Computed values

PbSnSSe (R-3m) by DFT (PBEsol) -> atomic volume 26.0 Å3/atom
InCu₃Au₂ (P-62m, #189) by DFT-LDA -> atomic volume 14.5 Å3/atom
InB₅P₃Sb₃ (P3m1, #156) by HSE06 hybrid DFT -> atomic volume 16.9 Å3/atom
Nb3CoAl3Si2 (P-62m) by r2SCAN meta-GGA -> atomic volume 14.6 Å3/atom
AlCo6P4 (P-6m2) by HSE06 hybrid DFT -> atomic volume 10.8 Å3/atom
full-Heusler GaCo₂Fe, biaxially strained by +2.4% in the (001) plane by HSE06 hybrid DFT -> atomic volume 12.5 Å3/atom [measured: unstrained GaCo2Fe (Fm-3m): volume 11.80 Å³/atom (diffraction)]
Ni₃FeS₄ (P-43m, #215) by r2SCAN meta-GGA (remark: doubtful) -> atomic volume 17.1 Å3/atom
Hg₂Cd₃STe₄ (R3m, #160) by r2SCAN meta-GGA -> atomic volume 33.3 Å3/atom
CdPb₂S₂Se (I4/mmm, #139) by DFT (PBEsol) -> atomic volume 24.6 Å3/atom
Ti₆SeO₅ (P-62m, #189) by DFT (PBEsol) -> atomic volume 10.6 Å3/atom
ceria (CeO₂) (Fm-3m, #225) by DFT (PBEsol) -> atomic volume 13.1 Å3/atom [measured: volume 13.18 Å³/atom (298 K, diffraction)]
Al3InSi2S2 (C2) by mBEEF -> atomic volume 22.9 Å3/atom
Pb₂ZnZr (P4/mmm, #123), pressure: 1.5 GPa by HSE12s+SOC -> atomic volume 22.5 Å3/atom
RhIr₃ (Pm-3m, #221) by r2SCAN meta-GGA -> atomic volume 14.1 Å3/atom
Ga3BP3Sb (Amm2) by TM -> atomic volume 19.5 Å3/atom
GaInAlCo₄Ge (Pmm2, #25) by r2SCAN+rVV10 -> atomic volume 12.4 Å3/atom
ThCaRb₂O₄ (P2/m, #10) by DFT (PBEsol) -> atomic volume 18.1 Å3/atom
berndtite (SnS₂) (P-3m1, #164) by DFT-LDA -> atomic volume 21.7 Å3/atom
BeMg₃SeTe₃ (Pmm2, #25) by r2SCAN meta-GGA -> atomic volume 28.9 Å3/atom
ZnLa₂BaSe₅ (I4/mcm, #140) by PET-MAD-S 1.6 (machine-learned potential) -> atomic volume 27.4 Å3/atom
Ga₂InZn₃Pd₃Rh₃ (Cmm2, #35) by r2SCAN meta-GGA -> atomic volume 14.3 Å3/atom
Ta₂O₅ (Pmmn, #59), +2% strain applied along the [001] axis by DFT (PBEsol) -> atomic volume 13.9 Å3/atom [measured: unstrained Ta2O5 (Pmmm): volume 12.73 Å³/atom (diffraction)]
MgKRbGeO₄ (I-4, #82) by r2SCAN meta-GGA -> atomic volume 16.2 Å3/atom
AlCdPSe (R3m, #160) by BEEF-vdW -> atomic volume 24.8 Å3/atom